DFT results

Cd3MgSTe3 in Cm was studied in HSEsol, where its cell volume per atom equals 31.0 Å³ per atom.
MnN in I4/mmm was studied in HSE03, where its cell volume per atom equals 9.4 Å³ per atom.
Ag2In2SeTe5Zr2 in Pm was studied in HSE12 (remark: doubtful: it includes the strain energy of another functional's geometry), where its mixing energy relative to AgInZrTe3 and AgInZrSe3 in the P21/m structure equals 5.695 meV atom⁻¹.
Within PBEsol, AgAl2CuSe2Te2 in P1 is found to have a hole effective mass mh* harmonically averaged over directions of 0.262 m0, a polycrystalline shear modulus in the Voigt-Reuss-Hill approximation of 22.24 GPa, a polycrystalline Young's modulus (Hill) of 59.35 GPa, a highest zone-center phonon frequency of the computed cell of 346.5 cm⁻¹, a mixing energy relative to CuAlSeTe and AgAlSeTe in the Cc structure of 6.307 meV atom⁻¹ and a VRH Poisson's ratio of 0.335.
In the lab, O3Te (VF3-type rhombohedral (phase I, beta-O3Te), R-3c) at ambient pressure shows a band gap of 3.25 eV (powder). β-O3Te (P = 8 GPa) was studied in HSEsol, where its computed electronic band gap equals 3.24 eV.
Within r²SCAN, Na2Rb2S3SeZr in P1 is found to have a cell volume per atom of 35.7 Å³ per atom.
Experimentally, Rh (Fm-3m) has a volume of 13.75 Å³/atom (diffraction). Within PET-MAD-S 1.6 (machine-learned potential), Rh in P63/mmc is found to have a cell volume per atom of 13.8 Å³ per atom.
CCsFO3Sr in P-6m2 was studied in r²SCAN (remark: doubtful), where its hole effective mass mh* harmonically averaged over directions equals 2.177 m0.
Within PET-MAD-S 1.6 (machine-learned potential), AlBGaP3 in P3m1 (P = 8 GPa) is found to have a cell volume per atom of 16.2 Å³ per atom.
Within HSE06, Cu2P4SiSn in I-4 is found to have a computed electronic band gap of 0.00 eV.
FePt2Ni in P4/mmm was studied in PBEsol, where its cell volume per atom equals 13.2 Å³ per atom.
Within r²SCAN+D3(BJ), AsGa4In3P6 in R3m (+1.5% biaxial strain parallel to (0001)) is found to have a cell volume per atom of 23.1 Å³ per atom.